First-principles data

ordered Hg0.5Zn0.5F2 [I4_1/amd, tetragonal] / HSE06@PBE / calculated smallest valence-to-conduction band gap at the same k-point: 3.588 eV
Al3P2As [P3m1, trigonal] / DFT (PBEsol) / me*: 0.32 m_0
ordered PtNi3Ge0.5Si3.5 [Pm, monoclinic] / RPBE / N(E) within ~0.4 eV of EF: 0.306 states/eV per atom
HfZrCN [P2/m, monoclinic] / optB86b-vdW / calculated energy band gap: 0.00 eV
InGa3Se4 [Cm], +2.25% uniaxial strain along [100], other dimensions held / PBE+D3 / me*: 0.11 m_0
Mn8PdSi2Sb4 [I-42m, tetragonal] / DFT (PBE) / mean atomic volume: 15.4 A^3/atom
arsenolamprite (As), under 2 GPa pressure / r2SCAN+rVV10 (remark: doubtful: it relaxed to a cell whose proportions differ from the given one's by over 8%) / min. optical phonon freq. at Γ (imag. as negative): 36.00 cm^-1
ZrAl [P4/mmm, tetragonal], under uniaxial strain of +1.6% in the [001] direction / r2SCAN meta-GGA / a-axis length: 3.022 Å / cell length c: 4.231 Å / density: 5.081 g/cm^3 / mean distance to the closest neighbouring atom: 3.007 Å / minimum first-shell coordination distance d_min of Zr: 3.007 Å / distance from Zr to its farthest first-shell neighbor: 3.022 Å; vs measured: unstrained ZrAl (Cmcm): density = 5.022 g/cm³ (X-ray density)
HfVS2Se2, sheet / WC / workfunction: 5.58 eV
K4ZnBiAs [R3m, rhombohedral], (10-10)-plane biaxial strain: +1% / DFT (PBE) / min. optical phonon freq. at Γ (imag. as negative): 25.84 cm^-1
LaRu2Cd2B [P4/mmm, tetragonal], (001)-plane biaxial strain: +3% / r2SCAN meta-GGA / N(E) within ~0.2 eV of EF: 0.517 states/eV per atom / energy relative to the unstrained structure: 22.30 meV atom⁻¹ / mean in-plane stress σ∥ (positive = tensile): 6.269 GPa
HfZr2O6 [C2, monoclinic] / DFT (PBEsol) / density: 3.395 g/cm^3 / mean distance to the closest neighbouring atom: 1.945 Å / a-axis length: 10.66 Å / length of lattice vector b: 6.189 Å / cell length c: 6.772 Å / conventional-cell β: 90.16 degrees
Hf2N [P4_2/mnm, tetragonal] / CHGNet 0.3.0 (machine-learned potential) / mean atomic volume: 15.6 A^3/atom
anatase TiO2 [I41/amd], +2% biaxial strain in the (001) plane / GFN1-xTB (tight binding) / mean atomic volume: 10.3 A^3/atom; vs measured: unstrained TiO2 (I41/amd): volume = 11.17 Å³/atom (diffraction)
SiO2 [P212121], -0.75% biaxial strain in the (100) plane / Vashishta (force field) / mean atomic volume: 13.4 A^3/atom; vs measured: unstrained SiO2 (P212121): volume = 15.57 Å³/atom (diffraction)
Al2SbCl [R-3m, rhombohedral] / PET-OMat-S (machine-learned potential) / formation energy per atom: -0.15 eV per atom
ordered Si0.5Ge0.125Sn0.375 [P2, monoclinic], (001)-plane biaxial strain: -2% / revPBE / N(E) within ~0.2 eV of EF: 0.028 states/eV per atom
AgAu7O4 [P2/m, monoclinic] / DFT (PBEsol) / mean distance d_avg of the 2 nearest atoms from the Au site: 2.046 Å
Co3Au3Sn2 [R-3m, rhombohedral] / PET-OMat-S (machine-learned potential) (remark: doubtful: it relaxed to a cell whose proportions differ from the given one's by over 8%) / formation energy per atom: 0.13 eV per atom
Ti2TaVS8 [Cmm2, orthorhombic], (100)-plane biaxial strain: +1.5% / MACE-MPA-0 (machine-learned potential) / mean atomic volume: 19.8 A^3/atom
LaCrGe3 [P6_3/mmc, hexagonal], (10-10) in-plane biaxial strain of +3%, no out-of-plane cell relaxation / DFT-LDA / total magnetic moment per atom: 0.25 μB/atom; vs measured: unstrained LaCrGe3 (hexagonal, P63/mmc): saturation moment per atom = 0.24 μB (magnetization)
In2ClBr, sheet, +2% biaxial strain in its plane / r2SCAN meta-GGA (remark: doubtful) / valence band maximum below the vacuum level: 5.34 eV
InGaS2 [P63mc] / vdW-DF-cx / reciprocal of the direction-averaged inverse hole effective mass: 0.278 m_0 / modulus of rigidity (Hill average): 19.43 GPa / Young's modulus E in the Hill approximation: 48.99 GPa / elastic stiffness c11: 85.85 GPa / elastic stiffness c12: 26.91 GPa
TiSiO4 [Pmc2_1, orthorhombic] / MACE-MPA-0 (machine-learned potential) / mean atomic volume: 18.6 A^3/atom
Bi2TaSbO8 [Cmmm, orthorhombic] / r2SCAN meta-GGA / energy relative to the ordered Immm structure: 0.403 meV atom⁻¹
CdSnP2 [P3m1, trigonal], under uniaxial strain of +1% in the [11-20] direction / DFT (PBEsol) / N(E) within ~0.2 eV of EF: 0.165 states/eV per atom / average band velocity magnitude at EF: 2.901 10⁵ m/s / energy relative to the unstrained structure: 0.342 meV atom⁻¹ / applied uniaxial stress (σ > 0 for tension): 0.506 GPa
GaP, under uniaxial strain of +1% in the [110] direction / PBE+D3 (remark: without LO-TO splitting) / highest phonon wavenumber at q = 0 (without LO–TO splitting): 350 cm^-1; vs measured: unstrained GaP (zinc blende, F-43m): highest zone-centre phonon = 367 cm⁻¹ (Raman spectroscopy)
Zr6FeTe2 [P-62m, hexagonal], under uniaxial strain of +3% in the [1-100] direction / DFT (PBE) / N(E) within ~0.2 eV of EF: 0.779 states/eV per atom
TaNbCo6 [P-6m2] / r2SCAN meta-GGA / N(E) within ~0.2 eV of EF: 0.844 states/eV per atom
Ag [C2/m, monoclinic], (001) in-plane biaxial strain of +2.4%, no out-of-plane cell relaxation / DFT (PBE) / N(E) within ~0.2 eV of EF: 0.284 states/eV per atom / average band velocity magnitude at EF: 13.71 10⁵ m/s / energy relative to the unstrained structure: 9.715 meV atom⁻¹ / mean in-plane stress σ∥ (positive = tensile): 3.976 GPa
MnP-type NiSi [Pnma, orthorhombic], (010)-plane biaxial strain: -2% / DFT (PBEsol) / mean atomic volume: 11.6 A^3/atom; vs measured: unstrained NiSi (Pnma): volume = 12.10 Å³/atom (diffraction)
KLuS2 [R-3m, rhombohedral], under 1 GPa pressure / DFT-LDA / calculated energy band gap: 1.84 eV; vs measured: KLuS2 (R-3m): optical gap = 4.03 eV (at room temperature, by photoluminescence excitation, on Eu-doped single-crystalline platelets)